Crystal & Space group & Case & Method & Remark & Calculated band-gap energy [eV] & lab value \\
\hline
cubic Ca₂H₆Os & Fm-3m, no. 225 & (110)-plane biaxial strain: +2% & GW (G0W0 from PBE) & - & 4.16 & - \\
tetragonal O₆Pb₂TiZr & P4/mmm, no. 123 & - & mBJ & - & 2.30 & - \\
rhombohedral O₃SnZn & R32, no. 155 & (0001)-plane biaxial strain: -2% & HSE06@PBE & - & 3.11 & O3SnZn (phase not stated): band gap = 3.5 eV (1e+20 carriers per cm³) \\
SrZnSi2O6 & C2/c & on the lattice of CaZnSi2O6 & PBEsol & - & 4.23 & - \\
Ge4HfSnO8 & P2/m & - & r2SCAN & - & 1.87 & - \\
monoclinic AsClF₄Sn₄ & Cm, no. 8 & external pressure of 3 GPa & HSE06 & doubtful: the step to a band edge, which was taken from another method's bands, may not hold here & 0.54 & - \\
rhombohedral Pb₄SSeTe₂ & R3m, no. 160 & - & PBEsol & - & 0.30 & - \\
w-BN & - & (10-10)-plane biaxial strain: +1.6% & HSE06@PBE & - & 6.53 & unstrained BN (phase not stated): band gap = 5.9 eV (298 K) \\
Sn5MgO6 & P4mm & at 2 GPa & r²SCAN+D3(BJ) & - & 0.24 & - \\
monoclinic GeHgLi₄O₄ & C2/m, no. 12 & external pressure of 12 GPa & PBEsol & - & 0.00 & - \\
Ga3AlAs4 & Cm & - & r²SCAN+rVV10 & - & 1.23 & Ga0.75Al0.25As (alloy, F-43m): band gap = 1.81 eV (film, 300 K, direct, reflectivity) \\
tetragonal CuHgNaTe₂ & P-4m2, no. 115 & - & PBE & - & 0.00 & - \\
trigonal AlAsGaN & P3m1, no. 156 & (0001)-plane biaxial strain: +1.6% & r2SCAN & - & 0.00 & - \\
Ti5Cr2N7 & C2/m & C2/m order with 38% unlike pairs & revPBE & - & 0.00 & - \\
Sn5O6 & P21/c & +3.6% uniaxial strain along [001], other dimensions held & rev-vdW-DF2 & - & 1.76 & - \\
STaTe & - & two-dimensional (2D) nanosheet & PBEsol & - & 0.00 & - \\
orthorhombic Cu₂GaInO₄ & Imm2, no. 44 & - & HSE06 & - & 1.91 & - \\
trigonal C₅Si₄Sn & P3m1, no. 156 & uniaxial ε_[1-100] = -3%, ε⊥ = 0 & PBE & - & 0.33 & - \\
Li2CuCl3 & P-3m1 & - & LDA & - & 2.31 & - \\
thortveitite-type As₂Mg₂O₇ & C2/m, no. 12 & - & PBE+U & - & 3.00 & - \\
hexagonal Cl₂INa₃ & P-6m2, no. 187 & - & HSE06@PBE & - & 3.51 & - \\
monoclinic Ge₄SSe₃ & Pm, no. 6 & (001)-plane biaxial strain: -2.4% & GW (G0W0 from PBE) & - & 0.45 & GeS0.25Se0.75 (alloy, Pnma): band gap = 1.27 eV (nanostructure, diffuse reflectance) \\
cubic InLi₃ & Fm-3m, no. 225 & cell parameters taken from Li₃Cd & PBEsol & - & 0.00 & - \\
trigonal N₄NbTa₂V & P3m1, no. 156 & external pressure of 3 GPa & r²SCAN+rVV10 & - & 0.00 & - \\